Formula & Space group & expt. & Functional & Cell volume per atom [Å³/atom] \\
\hline
VMnCo3Al & P3m1 & - & r2SCAN meta-GGA & 11.7 \\
CaRe2O8 & P4/nnc & - & r2SCAN meta-GGA & 18.0 \\
zinc-blende ZnS & F-43m & volume = 20.51 Å³/atom (diffraction) & HSE06 hybrid DFT & 20.0 \\
WSeS & P-3m1 & - & r²SCAN+rVV10 & 19.6 \\
BiO2 & Fm-3m & BiO2 (P21/m): volume = 23.80 Å³/atom (298 K, diffraction) & r2SCAN meta-GGA & 13.5 \\
hexagonal Y2O2S & P-3m1 & - & HSE06 hybrid DFT & 16.3 \\
RbSbClF5 & Cmcm & - & r2SCAN meta-GGA & 19.9 \\
YAl2C2 & P-3m1 & - & r2SCAN meta-GGA & 12.8 \\
Ba3CaF8 & Pm-3m & - & r2SCAN meta-GGA & 18.1 \\
YPtSi & Pnma & - & r²SCAN+rVV10 & 18.5 \\
NaMn2AuAs2 & I4mm & - & r²SCAN+rVV10 & 22.3 \\
K3TaO4 & C2/m & - & r²SCAN+rVV10 & 15.9 \\
Li8AlN & P3m1 & - & r2SCAN meta-GGA & 18.7 \\
MgAlP8 & P-1 & - & r2SCAN meta-GGA & 18.3 \\
LaI5 & P21/m & - & r²SCAN+rVV10 & 40.6 \\
SnIBr & Pnma & - & r²SCAN+rVV10 & 33.5 \\